compound & space group & case & theory & remark & result & measured \\
\hline
Hf2TaSnS8 & P3m1, No. 156 & Ti_Hf (site 2 of 2), 1/8 substitution & r2SCAN+D3(BJ) & - & substitution energy 0.98 eV & - \\
Ta2CrRu3 & R-3m, No. 166 & - & DFT (PBEsol) & - & volume 14.6 Å³/atom & - \\
MgMn2P2O8F2 & P1, No. 1 & V_F (q = 0) (next to 1 Mg and 1 Mn), 30 atoms per supercell & EV93 & - & net spin moment of the cell 17 μB; largest spin moment on one atom 4.451 μB & - \\
Fe3RhCo2 & P4/mmm & (110) surface, 8.1 Å film & r2SCAN meta-GGA & - & net moment 2.28 μB/atom & - \\
In2Al & Fddd, No. 70 & (010) surface plane, film thickness 9.7 Å & N12 & - & work function 3.74 eV & - \\
CdZn2Se3 & P21/m, No. 11 & atomically thin sheet, 1 layer thick & DFT-LDA & - & ionization energy 6.18 eV & - \\
Zr2Ti4MoN7 & C2/m, No. 12 & (001) surface plane, film thickness 13.5 Å & MS0 & - & density of states within about 0.2 eV of the Fermi level 0.487 states/eV per atom & - \\
VTiSi4 & F222, No. 22 & (110) surface plane, film thickness 8.1 Å & r2SCAN meta-GGA & - & work function 4.14 eV & - \\
BaIrPdIn2 & P4/nmm, No. 129 & (100) surface plane, film thickness 9.3 Å & vdW-DF2 & doubtful: it includes the strain energy of another functional's geometry & surface energy 0.54 J/m2 & - \\
BaMo3Te3 & P63/m & - & r2SCAN+SOC & - & density of states within about 0.4 eV of the Fermi level 0.520 states/eV per atom & - \\
TiTa2C2 & C2/c, No. 15 & - & r2SCAN+D3(BJ)-ATM & - & density of states within about 0.4 eV of the Fermi level 0.477 states/eV per atom & - \\
WPt4Cu3 & C2/m, No. 12 & Cu_Pt (q = 0), vs. pure elements, 32 atoms/cell & HSE06 hybrid DFT & doubtful: it includes the strain energy of another functional's geometry & defect formation energy 0.94 eV & - \\
KSnF3 & R-3, No. 148 & (10-11) surface plane, film thickness 21.4 Å & HSE06 hybrid DFT & - & ionization energy 5.72 eV & - \\
Mg3HgSe3Te & Pm, No. 6 & - & DFT (PBEsol) & - & volume 28.3 Å³/atom & - \\
Bi5SbS4Te5 & Cm & sheet, 2 layers & HISS+SOC & - & calculated band gap 0.51 eV & - \\
Yb2Ni4SnPb & P4/mmm & - & PET-OMat-S (machine-learned potential) & - & bulk modulus 92 GPa & - \\
BaMg2AuZn & I4mm, No. 107 & (100) surface plane, film thickness 4.5 Å & PET-OMat-S (machine-learned potential) & - & surface energy 0.57 J/m2 & - \\
Ti6NiAl2 & P-62m, No. 189 & V_Ti (q = 0) (14-fold site), vs. pure elements, 27 atoms/cell & HSE06 hybrid DFT & doubtful: it includes the strain energy of another functional's geometry & defect formation energy 3.05 eV & - \\
CuSeO4 & C2/c & Ta substituting for Se, 1 in 6 & PBEsol+U & doubtful: the moment doesn't fit the electron count, so bands are partly filled on this k-mesh & net spin moment of the cell 3.473 μB; largest spin moment on one atom 0.622 μB & - \\
UIrSi3 & I4mm & (100) surface, 4.1 Å film & MS0 & - & calculated band gap 0.00 eV & bulk UIrSi3 (I4mm): band gap 0 eV (a metal, no gap) \\
Y2Sn3Sb & I41/amd, No. 141 & V_Y (q = 0), 24 atoms per supercell & r2SCAN meta-GGA & - & mean outward shift of the defect site's first shell of neighbours -0.051 Å; largest shift of a host atom 0.237 Å & - \\
MoSi3C4 & Pmm2, No. 25 & - & r2SCAN meta-GGA & - & density of states within about 0.4 eV of the Fermi level 0.269 states/eV per atom & - \\
Sc3RuAl3Sn2 & P-62m, No. 189 & W_Sc, 1/9 substitution & r2SCAN meta-GGA & - & substitution energy 3.51 eV & - \\
RhFeNi2O6 & R3, No. 146 & - & DFT (PBEsol) & - & largest spin moment on one atom 1.353 μB & - \\